DFT results

| formula | space group | case | functional | remark | computed band gap [eV] | observed |
|---|---|---|---|---|---|---|
| tetragonal Y3Lu3Ru4Ni2 | I4/mmm | - | HISS | - | 0.0 | - |
| Ge2Mg2S3Te | Cm | - | HSE06 | - | 1.3 | - |
| Ni3Sn-type La3Al | P63/mmc | (0001) surface, 13.4 Å film | HSE06 | - | 0.0 | bulk La3Al (P63/mmc): band gap 0 eV (a metal, no gap) |
| tetragonal TaNb6(100) | I4/mmm | 4.9 Å slab | r2SCAN | - | 0.0 | - |
| orthorhombic Y2InN(001) | Cmcm | 12.0 Å slab | PBEsol | - | 0.0 | - |
| orthorhombic Cd3ZnS2Se2(010) | Amm2 | 15.8 Å slab | HSE06 | - | 1.9 | - |
| YTaO4 | I41md | (110) surface, 7.3 Å film | HSE06 | - | 5.2 | bulk YTaO4 (phase not stated): optical gap 5.1 eV (absorbance spectrum) |
| trigonal ZrRh3Zn2(10-10) | P-3m1 | 7.5 Å slab | HSE03 | - | 0.0 | - |
| Y3PdIn2Al3 | P-62m | (10-10) surface, 12.3 Å film | HISS | - | 0.0 | - |
| monoclinic Rb2Te5(001) | C2/m | 15.3 Å slab | HSE12 | - | 1.1 | - |
| tetragonal TiCu8(110) | I4/mmm | 10.9 Å slab | HSEsol | - | 0.0 | - |
| Cd4S3Te | Cm | - | HSE06 | - | 0.7 | - |
| monoclinic NbWGe4 | C2/m | - | LDA | - | 0.0 | - |
| monoclinic Cs2SrSn2S4(100) | C2/m | 7.9 Å slab | HSE06 | - | 2.4 | - |
| CsAsF4 | C2 | (100) surface, 11.4 Å film | WC | - | 4.5 | - |
| orthorhombic Ca2MgAsBi | Cmc21 | - | HSE06 | - | 1.4 | - |
| tetragonal NiAu2(110) | I4/mmm | 4.0 Å slab | PBEsol+SOC | - | 0.0 | - |
| rhombohedral PtPd2Ge4 | R-3m | - | HSE03 | - | 0.0 | - |
| orthorhombic CaO2 | Immm | - | HSE06 | - | 4.2 | - |
| Li3OsO4 | C2/m | - | r²SCAN-L | not the ground state | 0.0 | - |
| MgLa2N2 | I4/mmm | (101) surface, 10.8 Å film | MS0 | - | 0.0 | - |
| orthorhombic InGa4PAs4(100) | Imm2 | 8.1 Å slab | HSE06 | - | 1.6 | - |
| tetragonal FeCu8(001) | I4/mmm | 7.1 Å slab | HSE06 | not the ground state | 0.0 | - |
| orthorhombic TaMoO4(100) | Cmmm | 13.9 Å slab | HISS | - | 0.0 | - |